Calculations on tetragonal Pd3Co5 (P4/nmm) with r²SCAN yield a maximum local moment m_max of 2.26 μB, a magnetic polarization J of 1.25 T, an unsigned degree of spin polarisation at EF of 71 % and an E(lowest non-FM order) − E(FM) of 5 meV per magnetic atom.

With GW (G₀W₀@r2SCAN), we obtain for rhombohedral AgSbS2 (R-3m) a computed electronic band gap of 0.5 eV. Measurements on AgSbS2 (phase not stated) find a band gap of 1.73 eV.

Calculations on cubic AlPO4 (Fd-3m) with HSE yield a computed electronic band gap of 6.8 eV. In the lab, AlPO4 (phase not stated) shows an optical gap of 8.1 eV.

Calculations on monoclinic Hf2CoO5 (Cc) with r2SCAN+U yield a D_calc of 8.38 g cm⁻³ and an energy above the lowest-energy combination of other phases of 77 meV/atom.

With r2SCAN+U, we obtain for monoclinic CrFeCuAgO4 (P2/m) a V/N of 12 Å^3/atom.

Calculations on monoclinic Sn2CoO6 (P2) with r2SCAN+U+rVV10 yield a formation energy from the elements of -1.6 eV atom⁻¹.

Calculations on monoclinic Mo5O14F2 (Cm) with r2SCAN+rVV10 yield a formation energy from the elements of -2.2 eV atom⁻¹.

Calculations on rhombohedral TiLi3CsS4 (R3m) with HSEsol yield a computed electronic band gap of 4.0 eV.

Calculations on NiP (I4/mmm) (no spin) with r2SCAN+rVV10 yield a V/N of 15 Å^3/atom. Experimentally, NiP (Pbca) has a volume of 12.72 Å³/atom (diffraction).

Calculations on monoclinic InOF (P21/m) with r2SCAN+rVV10 yield a magnetic moment of 0.0 Bohr magnetons per atom.

Calculations on rhombohedral NiCu3Li4O7F (R3m) with r2SCAN+U yield a bulk modulus B of 123 GPa.

Calculations on orthorhombic AgRu2Ge (Amm2) with r²SCAN (remark: the magnetic order is undecided) yield a maximum local moment m_max of 0.21 μB, a magnetic polarization J of 0.00 T, an unsigned degree of spin polarisation at EF of 2 % and an E(lowest non-FM order) − E(FM) of 2 meV per magnetic atom.